Ge1 Si2 (P3m1), ε_[0001] = -1%, uniaxial
functional: GFN1-xTB (tight binding)
V/N: 22.6 Å3/atom

Sb2Se3 (C2/m)
functional: PBE+D3(BJ)
V/N: 26.1 Å3/atom
experiment: Sb2Se3 (Pnma): volume 27.09 Å³/atom (diffraction)